TaSiN2 [P3m1, #156] | DFT-PBEsol | density: 9.061 g/cm³ | mean distance to the nearest neighbour: 1.834 Å | lattice constant a: 2.948 Å | lattice constant c: 5.772 Å | mean distance from the Si site to its 4 nearest neighbours: 1.769 Å
PbAu2 [Fd-3m, #227] | DFT-PBEsol | volume: 21.0 Å³/atom; vs lab value: volume 20.75 Å³/atom (diffraction)
TiZrGe [R3m, #160] | DFT-r2SCAN | density: 5.783 g/cm³ | mean distance to the nearest neighbour: 2.561 Å | lattice constant a: 3.726 Å | lattice constant c: 15.17 Å | mean distance from the Ge site to its 6 nearest neighbours: 2.594 Å
α-Ti [P6_3/mmc, #194], -2.4% biaxial strain in the (0001) plane, other dimensions held | GFN1-xTB (tight binding) (remark: without LO-TO splitting) | highest zone-center phonon frequency: 316 cm-1
KTaO3 [Pm-3m] | SCAN (remark: doubtful) | hole mass (harmonic mean over directions): 1.485 m_e
A-La2O3 | PBE0@PBE | calculated band gap: 6.47 eV; vs lab value: band gap 5.4 eV
wurtzite GaN [P6_3mc, #186] | DFT-PBE | calculated band gap: 1.96 eV; vs lab value: band gap 3.4 eV (bulk)
TaCoNiAl [P4mm] | DFT-PBEsol | phonon-limited resistivity at 300 K: 20.0 μΩ cm
HgCdS2 [P3m1, #156] | DFT-PBEsol (remark: doubtful: the gap is so narrow that the bands may be crossed or inverted) | calculated smallest direct gap: 0.121 eV
SrPt2 [Fd-3m] | DFT-r2SCAN | volume: 19.9 Å³/atom
VTiSi2 [P4/mmm, #123] | DFT (LDA) | formation energy: -0.25 eV/atom
anti-rutile Ti2N, +1.2% biaxial strain in the (001) plane | GFN1-xTB (tight binding) | energy relative to the unstrained cell: 3.212 meV/atom | mean in-plane stress, positive in tension: 3.129 GPa